crystal; space group; case; method; remark; result; experiment
Heusler Rh2CuSn; Fm-3m; +2.4% biaxial strain in the (001) plane; r2SCAN; -; calculated bandgap energy 0.0 eV; -
NiAsSe; Immm, No. 71; -; PET-OMat-S (machine-learned potential); "doubtful: it relaxed to a cell whose proportions differ from the given one's by over 8%; without LO-TO splitting"; highest-frequency Γ mode without LO–TO splitting 312 cm^-1; -
CuGeSeTe; P4/mmm, No. 123; -; r2SCAN; -; "near-Fermi-level density of states (DOS, window half-width ≈ 0.2 eV) 0.433 states/eV per atom; mean carrier speed at the Fermi energy 6.302 10⁵ m/s"; -
Ba2SiN2Cl2; C2/m, No. 12; -; r2SCAN+rVV10; without LO-TO splitting; highest-frequency Γ mode without LO–TO splitting 1273 cm^-1; -
In3GaAs4; P-43m, No. 215; -; PBE; -; "empirical-model Hv 4.218 GPa; longitudinal wave velocity of the polycrystalline aggregate 4.091 km/s; transverse wave speed c_T in a polycrystalline solid 2.301 km/s; Debye temperature Θ_D from the average sound velocity 250.8 K"; -
AgNbO3; R-3; -; PBE; doubtful: it includes the strain energy of another functional's geometry; heat of formation -1.9 eV atom⁻¹; -
Ni2Al5; R-3m; +1.6% biaxial strain in the (0001) plane; LDA; -; cell volume per atom 14 Å³ per atom; -
W4S3Se4Te; Cm; -0.8% uniaxial strain along [010]; PET-OMAD-S+D3(BJ) (machine-learned potential); -; "E_strain 0.830 meV per atom; stress along the uniaxial loading direction (positive for tension) -1.736 GPa"; -
Sc2AlN3; R3, No. 146; at the lattice parameters of Ga2AlN3; HSE03; -; calculated bandgap energy 4.2 eV; -
CoTi; P-3m1, No. 164; at the lattice parameters of CoAl; rVV10; -; magnetic moment 0.7 μ_B/atom; -
MoCrSb4; P2/m, No. 10; -1.5% equibiaxial strain in (001), other strain components zero; PBEsol; -; "near-Fermi-level density of states (DOS, window half-width ≈ 0.4 eV) 0.804 states/eV per atom; highest spin moment of any atom 2.408 Bohr magnetons; E_strain 6.643 meV per atom; average in-plane normal stress (+ tensile, − compressive) -3.132 GPa"; -
high quartz (silicon(IV) oxide); -; -; SCAN; doubtful: it includes the strain energy of another functional's geometry; ΔE (vs. C2221 phase) 0.89 meV per atom; -
CoNi2B3; Cmcm; -; PET-OMat-S (machine-learned potential); -; Debye temperature Θ_D from the average sound velocity 664.8 K; -
Cd2SeS; -; 2D form; PET-OMat-S (machine-learned potential); -; heat of formation -0.4 eV atom⁻¹; -
Ba2ZrSnO6; P4/mmm; -; r2SCAN; -; calculated E_g^dir 3.296 eV; BaZr0.5Sn0.5O3 (alloy, Pm-3m): band gap = 4.2 eV (UV-vis diffuse reflectance at room temperature)
ScGaN2; P-3m1, No. 164; -; PBE; -; calculated bandgap energy 0.5 eV; -